compound & symmetry & system & theory & remark & result & experiment \\
\hline
LaNi₂B₂C & I4/mmm, No. 139 & - & vdW-DF & - & density of states within about 0.2 eV of the Fermi level 0.378 states/eV per atom & - \\
Cs₃TaO₈ & I-42m, No. 121 & - & PBEsol & without LO-TO splitting & top optical phonon 900 cm-1 & highest zone-centre phonon = 830 cm⁻¹ (powder, room-temperature Raman) \\
MgRhPdGa & F-43m, No. 216 & - & HSE06 & without LO-TO splitting & top optical phonon 306 cm-1 & - \\
BaVF₆ & R-3m, No. 166 & - & r2SCAN & - & volume 14.1 Å³/atom & - \\
GeS₂ & Fdd2, No. 43 & +0.8% uniaxial strain along [010] & r2SCAN & - & volume 28.1 Å³/atom & unstrained GeS2 (Fdd2): volume = 24.82 Å³/atom (diffraction) \\
Ta₂WN₃ & P-62c, No. 190 & - & r²SCAN+SOC & - & volume 11.2 Å³/atom & - \\
HfPt2S3Se3 & Cm & - & rVV10 & without LO-TO splitting & top optical phonon 318 cm-1 & - \\
ordered Mg₀.₄Cd₀.₆S & R3m, No. 160 & - & HSE06 & - & calculated band gap 2.72 eV & - \\
BaCd2Pb3S6 & C2/m & - & r²SCAN+SOC & - & energy of formation -0.90 eV/atom & - \\
Mg₅CdPt₄Au₂ & I4/mmm, No. 139 & at 15 GPa & r²SCAN+rVV10 & doubtful & density of states within about 0.4 eV of the Fermi level 0.211 states/eV per atom & - \\
RuPt₅ & Cmmm, No. 65 & - & PBEsol & - & elastic Debye temperature 312.4 K & - \\
B11 TiAu & - & - & MACE-MPA-0 (machine-learned potential) & - & volume 16.8 Å³/atom & TiAu (Pm-3m): volume = 17.23 Å³/atom (diffraction) \\
anatase HfO₂ & - & - & r2SCAN & - & lattice constant a 3.979 Å; lattice constant c 10.47 Å; density 8.430 g/cm³; mean distance to the nearest neighbour 2.051 Å; shortest distance from Hf to its first shell of neighbours 2.051 Å; longest distance from Hf to its first shell of neighbours 2.120 Å & HfO2 (phase not stated): density = 10.108 g/cm³ (X-ray diffraction) \\
tetragonal PbTiO₃ & P4mm, No. 99 & -1% biaxial strain in the (110) plane & LDA & doubtful: it relaxed to a cell whose proportions differ from the given one's by over 8% & calculated band gap 1.48 eV & - \\
PtPdNi₂Si₂ & P4mm, No. 99 & - & rMS-RPBEl & - & energy of formation -0.67 eV/atom & - \\
Y₃Sc₂InN₆ & C2/m, No. 12 & - & r2SCAN & without LO-TO splitting & top optical phonon 599 cm-1 & - \\
MgCuF4 & P21/c & - & PBE0 & - & lowest optical phonon at the zone centre (negative if imaginary) 88.70 cm⁻¹ & - \\
ordered Sc₀.₈₇₅In₀.₁₂₅N & P4/mmm, No. 123 & - & PET-OMAD-S (machine-learned potential) & - & elastic constant C44 143.5 GPa; Poisson's ratio (Hill average) 0.202; longitudinal speed of sound in a polycrystal 8.850 km/s; transverse speed of sound in a polycrystal 5.408 km/s; elastic Debye temperature 791.5 K & - \\
Ti₃CuRh₂ & P4/mmm, No. 123 & - & r2SCAN & - & volume 14.6 Å³/atom & - \\
MoAl₇ & P2/m, No. 10 & - & PET-OMAD-S (machine-learned potential) & - & bulk modulus 104 GPa & - \\
PtAu & R-3m, No. 166 & on the lattice of PtPd & r2SCAN & without LO-TO splitting & top optical phonon 212 cm-1 & - \\
TiV₂WN₄ & P3m1, No. 156 & - & PBEsol & - & energy of formation -1.24 eV/atom & - \\
PdNi₃Si₄ & Amm2, No. 38 & +1% biaxial strain in the (100) plane & r2SCAN & - & volume 12.1 Å³/atom & - \\
LaAuO2 & R-3m & - & r2SCAN & - & density 7.875 g/cm³; mean distance to the nearest neighbour 2.112 Å; lattice constant a 3.882 Å; lattice constant c 17.83 Å; mean distance from the O site to its first shell of neighbours 2.001 Å & - \\
MgRhPdZn & F-43m & - & PBEsol & - & energy of formation -0.55 eV/atom & - \\
LiBaSb & P6₃/mmc, No. 194 & - & r2SCAN & - & energy of formation -1.15 eV/atom & - \\
InSe & Pnnm, No. 58 & - & PET-OMAD-S (machine-learned potential) & - & bulk modulus 30 GPa & InSe (phase not stated): bulk modulus = 24 GPa \\
half-Heusler LuNiBi & F-43m, No. 216 & - & rSCAN & - & volume 21.3 Å³/atom & - \\
BS & P-3m1 & - & LDA & without LO-TO splitting & top optical phonon 1055 cm-1 & BS (rhombohedral layered r-BS, R-3m): highest zone-centre phonon = 1041 cm⁻¹ (powder, Raman scattering) \\
Cu₂In₂S₃Te & C2, No. 5 & - & vdW-DF3-opt2 & - & energy of formation -0.46 eV/atom & - \\
Sc2SeTe & R-3m & - & SCAN & - & volume 22.8 Å³/atom & - \\
CsCdP & P6₃/mmc, No. 194 & - & r2SCAN & - & mean electron mass 0.08 m_e & - \\